Simulation summary

Formula  Symmetry  Case  Functional  Remark  Result  observed
Ga$_6$Ge$_5$  No. 167  neutral $\mathrm{Ge_{Ga}}$, 44-atom cell, Ga-rich  GAM  doubtful: it includes the strain energy of another functional's geometry  E$_{form}$ 0.35 eV  -
Ti$_3$ZnN  No. 63  $\mathrm{Cu_{Zn}}$, 25% Cu  r2SCAN+D3(BJ)  -  average DOS within approximately ±0.4 eV of the Fermi level 0.658 states/eV per atom  -
YRuCo$_2$Ga$_4$ (10$\bar{1}$0) surface  No. 166  3.5 Å film  LDA  -  net magnetic moment μ 0.16 μB per atom  -
YbH$_2$O$_2$Cl  No. 11  $\mathrm{Hf_{Yb}}$, 25% Hf  LDA  -  average DOS within approximately ±0.4 eV of the Fermi level 0.165 states/eV per atom  -
Sc5TeSe5  P-1  -  HSE06  -  average DOS within approximately ±0.4 eV of the Fermi level 0.373 states/eV per atom  -
Ti$_2$Ru  No. 63  -  HISS  -  average DOS within approximately ±0.4 eV of the Fermi level 0.490 states/eV per atom  -
FeB  No. 63  -  v2-sregTM  -  average DOS within approximately ±0.4 eV of the Fermi level 0.681 states/eV per atom; spin polarisation in the vicinity of the Fermi level -44.23 %; maximum spin magnetic moment on a single atom 1.386 μB  FeB (Pnma): ordered moment 1.1 μB (for Fe, 4 K, magnetisation)
CdHg$_2$STe$_2$  No. 5  neutral $\mathrm{V_{Cd}}$, 24-atom cell  r2SCAN  -  average outward displacement of the defect's nearest neighbors -0.197 Å; maximum displacement of a host atom from its unrelaxed position 0.557 Å  -
TiAl$_5$ (010) surface  No. 65  12.5 Å film  BEEF-vdW  doubtful: it includes the strain energy of another functional's geometry  surface energy σ 1.10 J m-2  -
Na$_2$Cu$_2$ZrS$_4$  No. 12  -  AM05  -  theoretical VBM–CBM gap 0.00 eV  -
Sc$_4$TiN$_4$ (100) surface  No. 87  13.9 Å film  PBEsol  -  surface energy σ 2.00 J m-2  -
wurtzite-stannite Cu2ZnGeS4  Pmn21  Si substituting for S (site 1 of 3), 1 in 16  RS-DDH  -  theoretical widest DOS gap near the Fermi level E$_F$ 1.097 eV; theoretical highest occupied to lowest unoccupied eigenvalue gap 1.097 eV  undoped Cu2ZnGeS4 (orthorhombic, Pmn21): band gap 2.0 eV